{"formula": "trigonal magnesium arsenide", "xc": "BLYP+D3(BJ)", "volume [Å³ per atom]": 20.2, "observed": "Mg3As2 (Pn-3m): volume 22.70 Å³/atom (diffraction)"}
{"formula": "ordered Cd₀.₅Zn₀.₅Se", "sg": "No. 115", "xc": "PBE", "volume [Å³ per atom]": 26.8}
{"formula": "Na₂NbNO₆", "sg": "No. 155", "xc": "PET-MAD-S 1.6 (machine-learned potential)", "volume [Å³ per atom]": 14.2}
{"formula": "indium aluminum oxide (InAlO₃)", "sg": "No. 155", "xc": "PBEsol", "volume [Å³ per atom]": 10.6}
{"formula": "intermetallic Cu₃Ni", "sg": "No. 139", "xc": "PBEsol", "volume [Å³ per atom]": 11.1}
{"formula": "Na5NiF8", "sg": "C2/m", "xc": "PBE+U", "volume [Å³ per atom]": 14.6}
{"formula": "ordered In₀.₅Ga₀.₅P", "sg": "No. 156", "xc": "MACE-MPA-0+D3(BJ) (machine-learned potential)", "volume [Å³ per atom]": 23.1}
{"formula": "CdCl2-type NiCl2", "sg": "R-3m", "case": "at 4.5 GPa", "xc": "LDA", "volume [Å³ per atom]": 16.4, "observed": "NiCl2 (R-3m) at ambient pressure: volume 20.31 Å³/atom (diffraction)"}